{"compound": "Pt4YCaSi4", "space_group": "P4mm", "method": "r²SCAN", "average volume per atom [Å³/atom]": 17}
{"compound": "FeW2Ta3", "space_group": "P4/mmm", "method": "r²SCAN", "average volume per atom [Å³/atom]": 16}
{"compound": "Ba8As5O", "space_group": "I-4", "method": "r2SCAN+rVV10", "average volume per atom [Å³/atom]": 33}
{"compound": "Mn2Cr3N", "space_group": "P41", "method": "r²SCAN", "average volume per atom [Å³/atom]": 12}
{"compound": "AuCu3-type Ga3Np", "method": "r²SCAN", "average volume per atom [Å³/atom]": 19}
{"compound": "CaRh4As12", "space_group": "Im-3", "method": "r²SCAN", "average volume per atom [Å³/atom]": 19}
{"compound": "GaCuU", "space_group": "P63/mmc", "method": "r²SCAN", "average volume per atom [Å³/atom]": 18}
{"compound": "Cs2PuCl6", "space_group": "P-3m1", "method": "r2SCAN+U", "average volume per atom [Å³/atom]": 33, "experiment": "volume = 32.26 Å³/atom (diffraction)"}